In4BAs5 [I-4] by DFT-HSE06 -> calculated band gap 0.85 eV
Ti3VAl2N2 [P3m1] by DFT (LDA) -> calculated band gap 0.00 eV
Cs2PtSSe [Imm2] by DFT-HSE06 -> calculated band gap 2.20 eV
Cu2Sc2STe3 [C2], +0.5% (100) biaxial strain by r2SCANh+SOC -> calculated band gap 0.37 eV
BiSbTe5 [Cm] by DFT (LDA) -> calculated band gap 0.00 eV
InGaAl2N4 [P-42m] by DFT (LDA) -> calculated band gap 2.11 eV
ordered Sn3Te0.5Se1.5 [Amm2] by SCAN -> calculated band gap 0.00 eV
Ba3SrTa2O9 [P-3m1], -1.2% (10-10) biaxial strain by AM05 -> calculated band gap 3.45 eV
BeHgCdTe3 [Imm2] by r2SCAN50 -> calculated band gap 3.54 eV
BeCdSeTe [Pmm2], +1% (100) biaxial strain by DFT-HSE06 -> calculated band gap 1.67 eV
CaMg2Cd2 [I4/mmm] by HSE12s -> calculated band gap 0.00 eV
W3Mo3SnGe [R3] by DFT-HSE06 -> calculated band gap 0.00 eV
PdNi3Si4 [Amm2] by DFT-r2SCAN -> calculated band gap 0.00 eV
SrLaTi2O6 [I-42m] by WC -> calculated band gap 0.00 eV
CoCuAl [I4mm], -3.6% uniaxial strain along [110], other dimensions held by HISS -> calculated band gap 0.00 eV
Al4NAs3 [Amm2], +0.5% (001) biaxial strain by r2SCAN+D4 -> calculated band gap 0.00 eV
InGa2P2As [I-4m2], external pressure of 3 GPa by DFT-HSE06 -> calculated band gap 1.85 eV
Ti6Al2P [P-62m] by HISS -> calculated band gap 0.00 eV
InAlMo2O8 [P-3m1] by DFT-HSE06 -> calculated band gap 4.09 eV
B31 nickel monosilicide, +1.5% (001) biaxial strain by HSE12s (remark: doubtful: it relaxed to a cell whose proportions differ from the given one's by over 8%) -> calculated band gap 0.00 eV; vs experiment: unstrained NiSi (Pnma): band gap = 0 eV (a metal, no gap)
In8N5P3 [P3m1] by HISS -> calculated band gap 0.00 eV
Sn3ZnO4 [Pm] by DD-r2SCANH -> calculated band gap 2.21 eV
Ta2ZnAl [Amm2] by HSEsol -> calculated band gap 0.00 eV
BeHgS2 [Cm], -0.75% (001) biaxial strain by DFT-HSE06 -> calculated band gap 2.08 eV
TaW2Ti2 [I4/mmm], on the lattice of TaW2Mo2 by BEEF-vdW -> calculated band gap 0.00 eV
fergusonite lanthanum niobate [C2/c], +2.4% (001) biaxial strain by DFT-PBEsol -> calculated band gap 3.88 eV; vs experiment: LaNbO4 (C2/c): optical gap = 4.35 eV (from a fit that allows for excitons, at an unstated temperature, by diffuse reflectance, on a powder)
LaAuTe2 [C2/m] by DFT-r2SCAN -> calculated band gap 0.80 eV
K5H4F [R-3m] by r2SCAN+D3(BJ) -> calculated band gap 3.94 eV
Mo4CuGa [I422], lattice fixed to that of Ta4CuGa by PBEsol+SOC -> calculated band gap 0.00 eV
ZrTi2Pd [P4/mmm] by DFT (LDA) -> calculated band gap 0.00 eV
Sn4SSeTe2 [R3m] by optB88-vdW -> calculated band gap 0.36 eV
Lu2PbI2 [R-3m], -2.25% (0001) biaxial strain by DFT (LDA) -> calculated band gap 0.00 eV